DFT results

1. orthorhombic NaGdTi2O6 (space group Pmn21, No. 31): r²SCAN (remark: the magnetic order is undecided) largest site-resolved magnetic moment 6.87 μ_B, net magnetization 0.73 T, energy advantage of parallel spin alignment over the best alternative arrangement 0.0 meV per magnetic atom
2. trigonal Ag2CrO2 (space group P-3m1, No. 164): r2SCAN+rVV10 largest site-resolved magnetic moment 2.30 μ_B, net magnetization 0.50 T, magnitude of the spin polarisation P at the Fermi energy 84 %, energy advantage of parallel spin alignment over the best alternative arrangement 5 meV per magnetic atom
3. tetragonal BaMn2Sb2 (space group I4/mmm, No. 139): GGA-PBE largest site-resolved magnetic moment 3.70 μ_B, net magnetization 0.00 T, energy advantage of parallel spin alignment over the best alternative arrangement -286 meV per magnetic atom [experimental value: ordered moment = 3.83 μB (for Mn, at 6 K, by neutron diffraction, on a single crystal)]
4. hexagonal Lu3Co2In4 (space group P-6, No. 174): r²SCAN largest site-resolved magnetic moment 1.43 μ_B, net magnetization 0.00 T, magnitude of the spin polarisation P at the Fermi energy 0.0 %, energy advantage of parallel spin alignment over the best alternative arrangement -24 meV per magnetic atom
5. tetragonal Rh2VGe (space group I4/mmm, No. 139): r²SCAN largest site-resolved magnetic moment 1.30 μ_B, net magnetization 0.00 T, magnitude of the spin polarisation P at the Fermi energy 0.0 %, energy advantage of parallel spin alignment over the best alternative arrangement -7 meV per magnetic atom
6. orthorhombic FeSn3 (space group Cmce, No. 64): GGA-PBE largest site-resolved magnetic moment 1.80 μ_B, net magnetization 0.00 T, magnitude of the spin polarisation P at the Fermi energy 0.0 %, energy advantage of parallel spin alignment over the best alternative arrangement -23 meV per magnetic atom
7. monoclinic Mn2Fe2O5 (space group C2/m, No. 12): r²SCAN largest site-resolved magnetic moment 3.91 μ_B, energy advantage of parallel spin alignment over the best alternative arrangement -273 meV per magnetic atom
8. tetragonal Y2Ti5AlGe2 (space group I4/mmm, No. 139): GGA-PBE largest site-resolved magnetic moment 0.10 μ_B, net magnetization 0.04 T, magnitude of the spin polarisation P at the Fermi energy 1 %, energy advantage of parallel spin alignment over the best alternative arrangement 4 meV per magnetic atom
9. cubic CuMn2S4 (space group Fd-3m, No. 227): r²SCAN largest site-resolved magnetic moment 3.53 μ_B, net magnetization 0.67 T, magnitude of the spin polarisation P at the Fermi energy 100 %, energy advantage of parallel spin alignment over the best alternative arrangement 30 meV per magnetic atom
10. cubic LiNd (space group Pm-3m, No. 221): r²SCAN (remark: 4f moments left out) largest site-resolved magnetic moment 0.22 μ_B, net magnetization 0.11 T, magnitude of the spin polarisation P at the Fermi energy 5 %, energy advantage of parallel spin alignment over the best alternative arrangement 11.9 meV per magnetic atom
11. RbCr2O4 (space group P21/m): GGA-PBE largest site-resolved magnetic moment 2.07 μ_B, net magnetization 0.58 T, magnitude of the spin polarisation P at the Fermi energy 100 %, energy advantage of parallel spin alignment over the best alternative arrangement 0.0 meV per magnetic atom
12. tetragonal Ba2Mn3CoAs4 (space group P42/mcm, No. 132): r²SCAN largest site-resolved magnetic moment 3.89 μ_B, net magnetization 0.00 T, energy advantage of parallel spin alignment over the best alternative arrangement -211 meV per magnetic atom
13. monoclinic Sr4Fe2O7 (space group C2/m, No. 12): r2SCAN+U largest site-resolved magnetic moment 3.81 μ_B, net magnetization 0.00 T, energy advantage of parallel spin alignment over the best alternative arrangement -62 meV per magnetic atom
14. tetragonal UMn2P2 (space group I4/mmm, No. 139): r²SCAN largest site-resolved magnetic moment 2.94 μ_B, net magnetization 0.00 T, magnitude of the spin polarisation P at the Fermi energy 0.0 %, energy advantage of parallel spin alignment over the best alternative arrangement -20 meV per magnetic atom
15. monoclinic NaLiFeO3 (space group C2/c, No. 15): r2SCAN+U largest site-resolved magnetic moment 3.23 μ_B, net magnetization 0.00 T, energy advantage of parallel spin alignment over the best alternative arrangement -68 meV per magnetic atom
16. KCr2H5 (space group Imm2): r²SCAN largest site-resolved magnetic moment 2.44 μ_B, net magnetization 0.06 T, magnitude of the spin polarisation P at the Fermi energy 14 %, energy advantage of parallel spin alignment over the best alternative arrangement -125.9 meV per magnetic atom
17. cubic NaFeO3 (space group Pm-3m, No. 221): r2SCAN+U largest site-resolved magnetic moment 3.11 μ_B, net magnetization 0.98 T, magnitude of the spin polarisation P at the Fermi energy 50 %, energy advantage of parallel spin alignment over the best alternative arrangement 178 meV per magnetic atom
18. monoclinic MnBO3 (space group C2/c, No. 15): r2SCAN+U largest site-resolved magnetic moment 3.42 μ_B, net magnetization 1.02 T, energy advantage of parallel spin alignment over the best alternative arrangement 8 meV per magnetic atom
19. VMnAs (space group P-62m): DFT-LDA (remark: the magnetic order is undecided) largest site-resolved magnetic moment 1.09 μ_B, net magnetization 0.01 T, magnitude of the spin polarisation P at the Fermi energy 4 %, energy advantage of parallel spin alignment over the best alternative arrangement -3 meV per magnetic atom
20. cubic ScRuRhSb (space group F-43m, No. 216): r²SCAN largest site-resolved magnetic moment 0.61 μ_B, net magnetization 0.18 T, magnitude of the spin polarisation P at the Fermi energy 97 %, energy advantage of parallel spin alignment over the best alternative arrangement 19 meV per magnetic atom
21. monoclinic Lu2FeAlO6 (space group P21/c, No. 14): r²SCAN largest site-resolved magnetic moment 3.91 μ_B, net magnetization 0.00 T, energy advantage of parallel spin alignment over the best alternative arrangement -12 meV per magnetic atom
22. MnHfO3 (space group Ibca): r2SCAN+U largest site-resolved magnetic moment 4.21 μ_B, net magnetization 0.00 T, energy advantage of parallel spin alignment over the best alternative arrangement -12 meV per magnetic atom
23. tetragonal Cs2CrF4 (space group P4/mmm, No. 123): r2SCAN+U largest site-resolved magnetic moment 2.90 μ_B, net magnetization 0.00 T, energy advantage of parallel spin alignment over the best alternative arrangement -53.3 meV per magnetic atom
24. perovskite CaMoO3: GGA-PBE largest site-resolved magnetic moment 0.64 μ_B, net magnetization 0.00 T, magnitude of the spin polarisation P at the Fermi energy 0.0 %, energy advantage of parallel spin alignment over the best alternative arrangement -21 meV per magnetic atom